Calculated properties

D03 Fe3Ga, at a pressure of 4 GPa / HISS / volume: 12.5 Å³ per atom; vs experiment: Fe3Ga (Pm-3m) at ambient pressure: volume = 12.45 Å³/atom (diffraction)
rhombohedral ScV3O6 [R3, No. 146] / DFT-HSE06 / volume: 10.5 Å³ per atom
hexagonal Mo4SnPN2 [P-6m2, No. 187] / MACE-MPA-0 (machine-learned potential) (remark: doubtful: it relaxed to a cell whose proportions differ from the given one's by over 8%) / volume: 13.7 Å³ per atom
orthorhombic CaS3 [Aea2, No. 41], -1.5% isotropic strain within the (001) plane / DFT (LDA) / volume: 20.1 Å³ per atom
tetragonal MgLiCuSnS4 [I-4, No. 82], +2% isotropic strain within the (001) plane / DFT-HSE06 / volume: 21.7 Å³ per atom
Cu2SnTe3 [Imm2], +2% biaxial strain in the (010) plane / PET-OMAD-S (machine-learned potential) / volume: 28.8 Å³ per atom
MgZn3Se4 [R3m] / DFT-r2SCAN / volume: 23.6 Å³ per atom
GeBiTe3 [R-3] / PET-OMat-S+D3(BJ) (machine-learned potential) / volume: 32.2 Å³ per atom
rhombohedral Ni3Zn3Si [R-3m, No. 166] / DFT-r2SCAN / volume: 12.6 Å³ per atom
tetragonal Sr3PbSe4 [P4/mmm, No. 123], +0.5% isotropic strain within the (001) plane / SevenNet-0+D3(BJ) (machine-learned potential) / volume: 30.0 Å³ per atom
CdHfN2 [R-3m], +1.6% biaxial strain in the (0001) plane / DFT-PBEsol / volume: 12.7 Å³ per atom
Cd5HgSSe5 [R3] / r2SCAN0 / volume: 28.0 Å³ per atom
In2CO [R-3m] / AM05 / volume: 14.7 Å³ per atom
tetragonal VW7 [P4/mmm, No. 123] / PET-OMAD-S (machine-learned potential) / volume: 15.4 Å³ per atom
cubic AlRhPdZn [F-43m, No. 216] / optB88-vdW / volume: 14.0 Å³ per atom
monoclinic CuCd2InSe4 [Cm, No. 8] / DFT-r2SCAN / volume: 26.7 Å³ per atom
MgLa2TiO6 [R-3] / DFT-PBEsol / volume: 12.0 Å³ per atom; vs experiment: MgLa2TiO6 (P21/c): volume = 12.10 Å³/atom (diffraction)
trigonal Ga6As5N [P31m, No. 157] / SOGGA / volume: 20.1 Å³ per atom
hexagonal NbSiC2 [P63mc, No. 186] / DFT-PBEsol / volume: 12.1 Å³ per atom
Y4PSb3 [Cmmm] / DFT-r2SCAN / volume: 28.1 Å³ per atom
tetragonal Nb5Mn [P4/mmm, No. 123] / DFT-HSE06 / volume: 16.6 Å³ per atom
tetragonal CaMgZn2Al [I-4m2, No. 119], -1.5% isotropic strain within the (001) plane / r2SCAN+D3(BJ)-ATM / volume: 19.9 Å³ per atom
rhombohedral GeP [R-3m, No. 166] / r2SCAN+D3(BJ) / volume: 21.6 Å³ per atom; vs experiment: GeP (C2/m): volume = 20.75 Å³/atom (90 K, diffraction)
rhombohedral LiScTe2 [R-3m, No. 166] / DFT-r2SCAN / volume: 26.2 Å³ per atom
tetragonal Zr2CuAs4 [P-4m2, No. 115], -1.5% isotropic strain within the (001) plane / DFT-HSE06 / volume: 18.2 Å³ per atom
CsRbHgO2 [I4mm] / SevenNet-l3i5+D3(BJ) (machine-learned potential) / volume: 26.7 Å³ per atom
tetragonal PdIn2 [I4/mcm, No. 140] / r2SCAN+rVV10 / volume: 20.3 Å³ per atom
cubic K2TiTeO6 [Fm-3m, No. 225] / DFT-PBEsol / volume: 12.0 Å³ per atom
Nb3Mo5 [Cmmm] / DFT-PBEsol / volume: 16.1 Å³ per atom
orthorhombic Ca4NPTe [Cmcm, No. 63] / PET-OMAD-S (machine-learned potential) / volume: 23.5 Å³ per atom
cubic Ti2RuRh [Fm-3m, No. 225] / DFT (LDA) / volume: 13.9 Å³ per atom
PbTe [P63/mmc] / revTPSS / volume: 34.7 Å³ per atom; vs experiment: PbTe (Fm-3m): volume = 29.18 Å³/atom (diffraction)